First-principles data

At the BLYP level, Hf4WCr (P4/mmm) shows a magnetic moment of 0.24 μB/atom.

According to PBEsol+U, AgMnCdAlO4 (I-4) has a magnetic moment of 0.63 μB/atom.

At the r2SCAN+rVV10 level, Sr3Fe2O5 (Immm) shows a magnetic moment of 0.74 μB/atom.

At the SCAN level, V4Fe3W (Im-3m) (remark: doubtful) shows a magnetic moment of 0.25 μB/atom.

Experimentally, Ni3Ga (Pm-3m) has a saturation moment per atom of 0.029 μB (doped with 0.1 at.% Fe; printed per Fe atom, magnetization). According to r2SCAN+rVV10, Ni3Ga (Pm-3m) has a magnetic moment of 0.24 μB/atom.

According to LDA, YMnSi (P4/nmm) has a magnetic moment of 0.61 μB/atom.

According to PBEsol, CrFe4Cu (F-43m) (remark: doubtful) has a magnetic moment of 0.79 μB/atom.

According to LAK, Fe3MoAl2 (P3m1) has a magnetic moment of 1.21 μB/atom.

According to PBEsol, TaVPt6 (Cmmm) (+2.4% biaxial strain in the (001) plane) has a magnetic moment of 0.08 μB/atom.

According to r2SCAN, CeTaSbO (P4/nmm) (remark: doubtful: the cell isn't fully relaxed) has a magnetic moment of 0.18 μB/atom.

At the optB86b-vdW+SOC level, half-Heusler MnCoTe (-3% uniaxial strain along [111]) shows a magnetic moment of 1.33 μB/atom.

At the HSE06 level, TaFeNiAl (I-4m2) shows a magnetic moment of 0.50 μB/atom.

According to HISS, CaMn2P2 (P-3m1) (+0.75% uniaxial strain along [0001]) has a magnetic moment of 2.00 μB/atom.

According to PBEsol, TiMnPb (P63/mmc) (remark: doubtful) has a magnetic moment of 0.73 μB/atom.

According to r2SCAN, Y2ZnCo3 (R-3m) (remark: doubtful: it relaxed to a cell whose proportions differ from the given one's by over 8%) has a magnetic moment of 0.63 μB/atom.

According to PBEsol, ScSbNi2O6 (R3) (-1% biaxial strain in the (11-20) plane) (remark: not the ground state) has a magnetic moment of 0.40 μB/atom.

At the WC level, BaMn2As2O (P4/mmm) shows a magnetic moment of 1.11 μB/atom.

According to PBEsol, Eu2Rh4AsP3 (Amm2) has a magnetic moment of 1.34 μB/atom.

At the WC level, HfCrSi2C4 (P3m1) shows a magnetic moment of 0.23 μB/atom.

According to TASK, MnAl2S2Se2 (P1) has a magnetic moment of 0.71 μB/atom.

According to HISS, WCrSi2C4 (P3m1) (on the lattice of WMoSi2C4) has a magnetic moment of 0.31 μB/atom.

According to r2SCAN, Li2MnSnSe4 (I-4) (-3% biaxial strain in the (001) plane) has a magnetic moment of 0.00 μB/atom.

According to PBEsol, VPd2Pt (P4/mmm) has a magnetic moment of 0.29 μB/atom.

According to PBEsol, Y2TiNbGe2 (P-4m2) (on the lattice of Sc2TiNbGe2) (remark: doubtful: two programs disagree under PBEsol) has a magnetic moment of 0.10 μB/atom.

At the PBEsol level, ZrFe2Ga (Fm-3m) (on the lattice of TiFe2Ga) shows a magnetic moment of 0.17 μB/atom.

According to r2SCAN, Ru2Co2Ni (P2/m) (-3% biaxial strain in the (001) plane) has a magnetic moment of 0.89 μB/atom.

At the r2SCAN+SOC level, tau-MnAl (P4/mmm) (+1% uniaxial strain along [100]) shows a magnetic moment of 1.35 μB/atom.

According to r2SCAN+rVV10, CoAg5 (P4/mmm) has a magnetic moment of 0.33 μB/atom.

When unstrained MnCo2Sn (Fm-3m) is measured, the saturation moment per atom is 1.258 μB (5 K, SQUID magnetometry). According to r2SCAN, MnCo2Sn (Fm-3m) (+3% biaxial strain in the (001) plane, other dimensions held) has a magnetic moment of 1.35 μB/atom.

At the WC level, GdIr2Si2 (I4/mmm) shows a magnetic moment of 0.00 μB/atom.

According to rVV10, RuAlCl6 (R-3m) (+2% uniaxial strain along [0001], other dimensions held) (remark: not the ground state) has a magnetic moment of 0.00 μB/atom.

At the TM level, MgMn2O3 (Immm) (remark: not the ground state) shows a magnetic moment of 1.65 μB/atom.